Calculated properties

hexagonal BeIn2P2S [P-6m2] / GGA-PBE / mean atomic volume 23.3 A^3/atom
HT-clinoenstatite magnesium metasilicate / DFT-LDA / mean atomic volume 10.5 A^3/atom [expt.: MgSiO3 (Pbca): volume 10.41 Å³/atom (diffraction)]
orthorhombic MoSi2Ti [Pmm2], +1.5% biaxial strain in the (001) plane / GGA-PBE / density of states within about 0.2 eV of the Fermi energy 0.462 states/eV per atom / mean carrier speed at the Fermi energy 5.285 10⁵ m/s
tetragonal AlCa2O6Ta [P4/mmm] / GGA-PBE / enthalpy of formation -3.00 eV atom⁻¹